Simulation summary

Compound, Space group, Case, Method, Remark, Result, measured
Fe4Ni3, I4/mmm, -1.2% uniaxial strain along [001], EAM (force field), doubtful: it relaxed to a cell whose proportions differ from the given one's by over 8%, strain energy 0.302 meV per atom; longitudinal stress in uniaxial tension (+) or compression (−) -0.682 GPa, -
Ta3Cu5, "P4/mmm, #123", -, EAM (force field), -, lowest Γ-point phonon frequency excluding acoustic modes (imaginary reported as negative) 55.76 cm^-1, -
Mg6Ni2Ag, "P-3m1, #164", -, GGA-PBEsol, -, E_f -0.05 eV per atom, -
SrCu2SiS4, I-42m, -, MACE-MPA-0 (machine-learned potential), doubtful: it relaxed to a cell whose proportions differ from the given one's by over 8%, lowest Γ-point phonon frequency excluding acoustic modes (imaginary reported as negative) 54.60 cm^-1, -
Sb4SeSTe4, "Pm, #6", -, HSE06+D3, -, "computed direct gap Eg,dir 0.513 eV; hole eff. mass (directional harmonic avg.) 0.190 m_0", -
ordered Hg0.75Zn0.25Se, "Amm2, #38", -, Stillinger-Weber (force field), without LO-TO splitting, highest phonon wavenumber at q = 0 (without LO–TO splitting) 299 cm^-1, -
RbAuC2, P42/mmc, -, SevenNet-0 (machine-learned potential), -, E_f 0.11 eV per atom, -
Ti3C2As, "P63/mmc, #194", -1% biaxial strain in the (10-10) plane, PET-OMAD-S (machine-learned potential), -, strain energy 2.550 meV per atom; average in-plane stress (tensile positive) -3.500 GPa, -
Nb2GeSe2, "R-3m, #166", -1.2% uniaxial strain along [1-100], r²SCAN+D3(BJ), -, density of states within about 0.2 eV of the Fermi energy 0.487 states/eV per atom; strain energy 0.882 meV per atom; longitudinal stress in uniaxial tension (+) or compression (−) -1.218 GPa, -
Cd4Mg4Se7Te, "Pmm2, #25", -, PET-OMat-S (machine-learned potential), -, lowest Γ-point phonon frequency excluding acoustic modes (imaginary reported as negative) 35.57 cm^-1, -
RuNiAl2, "P4/mmm, #123", -, SCAN, doubtful: it includes the strain energy of another functional's geometry, E_f -0.85 eV per atom, -
post-perovskite magnesium metagermanate, -, at 8 GPa, HSE, -, volume per atom 8.7 Å3/atom, "MgGeO3 (C2/c) at ambient pressure: volume = 10.88 Å³/atom (293 K, diffraction)"
CrGaSe3, "P21/m, #11", spins ferromagnetic, rev-vdW-DF2, doubtful, hole eff. mass (directional harmonic avg.) 0.732 m_0, -
Cs2RbRhO6, "Fm-3m, #225", -1% biaxial strain in the (001) plane, r²SCAN, -, volume per atom 18.8 Å3/atom, -
GaSnBi2, "Fm-3m, #225", -, HSE12s+SOC, -, volume per atom 28.1 Å3/atom, -
In2Sb2Al3As7, R3m, on the lattice of In2Ga2Al3As7, GGA-PBEsol, -, density of states within about 0.4 eV of the Fermi energy 0.356 states/eV per atom, -